Calculated properties

| formula | space group | case | method | remark | result | lab value |
|---|---|---|---|---|---|---|
| trigonal selenium | - | - | PBE | doubtful: it relaxed to a cell whose proportions differ from the given one's by over 8% | elastic tensor component C33 84.28 GPa; elastic tensor component C44 30.77 GPa; Voigt-Reuss-Hill Poisson ratio ν_VRH 0.240; aggregate compressional wave velocity V_P 3.015 km/s; transverse acoustic velocity v_T in polycrystalline form 1.763 km/s; Debye temperature from elastic constants 195.6 K | C33 = 83.6 GPa (single crystal), C44 = 18.3 GPa (at room temperature, on a single crystal), Poisson's ratio = 0.27, longitudinal speed of sound = 3350 m/s (293 K), Debye temperature = 150 K (hexagonal); Se (amorphous): transverse speed of sound = 0.96 km/s (290 K) |
| trigonal YScAlN3 | No. 156 | - | LDA | - | elastic tensor component C33 448.6 GPa; elastic tensor component C44 133.3 GPa | - |
| trigonal Si3CSn2 | No. 156 | - | LDA | - | elastic tensor component C33 203.5 GPa; elastic tensor component C44 44.86 GPa; Voigt-Reuss-Hill Poisson ratio ν_VRH 0.262; aggregate compressional wave velocity V_P 5.703 km/s; transverse acoustic velocity v_T in polycrystalline form 3.240 km/s; Debye temperature from elastic constants 395.3 K | - |
| wurtzite LaN | P63mc | - | PBEsol | - | elastic tensor component C33 84.58 GPa; elastic tensor component C44 36.78 GPa; Voigt-Reuss-Hill Poisson ratio ν_VRH 0.399; aggregate compressional wave velocity V_P 4.451 km/s; transverse acoustic velocity v_T in polycrystalline form 1.825 km/s; Debye temperature from elastic constants 221.8 K | LaN (B1, Fm-3m): Debye temperature = 300 K (calorimetric, computed per mole of metal atoms, not per mole of all atoms, low-temperature specific heat) |
| tetragonal zirconia | - | - | vdW-DF-cx | - | elastic tensor component C33 349.5 GPa; elastic tensor component C44 42.83 GPa; Voigt-Reuss-Hill Poisson ratio ν_VRH 0.318; aggregate compressional wave velocity V_P 7.197 km/s; transverse acoustic velocity v_T in polycrystalline form 3.717 km/s; Debye temperature from elastic constants 553.1 K | Poisson's ratio = 0.31 (tetragonal, TZP ceramic); ZrO2 (phase not stated): longitudinal speed of sound = 7020 m/s, or 7.02 km/s (ceramic, sample density 5.70 g/cm3), transverse speed of sound = 3660 m/s (ceramic, sample density 5.70 g/cm3) |
| Li2HgSiTe4 | I-42m | - | PBEsol | - | elastic tensor component C33 35.19 GPa; elastic tensor component C44 8.36 GPa; Voigt-Reuss-Hill Poisson ratio ν_VRH 0.348; aggregate compressional wave velocity V_P 2.851 km/s; transverse acoustic velocity v_T in polycrystalline form 1.378 km/s; Debye temperature from elastic constants 149.0 K | - |
| tetragonal MgPbO2 | No. 99 | - | r2SCAN+rVV10 | - | elastic tensor component C33 11.52 GPa; elastic tensor component C44 2.28 GPa | - |
| tetragonal CdI2 (cadmium iodide) | No. 137 | - | LDA | - | elastic tensor component C33 18.06 GPa; elastic tensor component C44 8.39 GPa; Voigt-Reuss-Hill Poisson ratio ν_VRH 0.319 | CdI2 (CdI2 type, P-3m1): Poisson's ratio = 0.305 (298 K, Hill average of single-crystal elastic constants, Brillouin scattering) |
| Al2AsSb | P-4m2 | - | PBEsol | - | elastic tensor component C33 91.85 GPa; elastic tensor component C44 42.20 GPa; Voigt-Reuss-Hill Poisson ratio ν_VRH 0.272; Vickers hardness (empirical model) 5.010 GPa; aggregate compressional wave velocity V_P 5.145 km/s; transverse acoustic velocity v_T in polycrystalline form 2.880 km/s | - |
| trigonal ZrS2 (zirconium disulfide) | No. 164 | - | LDA | - | elastic tensor component C33 56.75 GPa; elastic tensor component C44 16.17 GPa; Voigt-Reuss-Hill Poisson ratio ν_VRH 0.217 | - |
| trigonal MoSiC2 | No. 156 | - | PBE | - | elastic tensor component C33 440.2 GPa; elastic tensor component C44 76.80 GPa; Voigt-Reuss-Hill Poisson ratio ν_VRH 0.293; aggregate compressional wave velocity V_P 8.143 km/s; transverse acoustic velocity v_T in polycrystalline form 4.403 km/s; Debye temperature from elastic constants 643.8 K | - |
| Cu2InGaO4 | P-3m1 | - | PBE | - | elastic tensor component C33 368.4 GPa; elastic tensor component C44 23.16 GPa; Voigt-Reuss-Hill Poisson ratio ν_VRH 0.355; aggregate compressional wave velocity V_P 5.537 km/s; transverse acoustic velocity v_T in polycrystalline form 2.622 km/s; Debye temperature from elastic constants 374.9 K | - |
| trigonal In2ScAlN4 | No. 156 | on the lattice of In2GaAlN4 | PBE | - | elastic tensor component C33 270.3 GPa; elastic tensor component C44 41.74 GPa | - |
| hexagonal In2ScAlO6 | No. 187 | - | PBEsol | - | elastic tensor component C33 280.2 GPa; elastic tensor component C44 80.86 GPa; Voigt-Reuss-Hill Poisson ratio ν_VRH 0.323; aggregate compressional wave velocity V_P 7.013 km/s; transverse acoustic velocity v_T in polycrystalline form 3.583 km/s; Debye temperature from elastic constants 524.3 K | - |
| trigonal SnGe2 | No. 156 | - | LDA | - | elastic tensor component C33 128.6 GPa; elastic tensor component C44 36.72 GPa | - |
| tetragonal TaNbGa6 | No. 123 | - | PBEsol | - | elastic tensor component C33 280.3 GPa; elastic tensor component C44 85.16 GPa; Voigt-Reuss-Hill Poisson ratio ν_VRH 0.228; aggregate compressional wave velocity V_P 5.405 km/s; transverse acoustic velocity v_T in polycrystalline form 3.208 km/s; Debye temperature from elastic constants 423.8 K | - |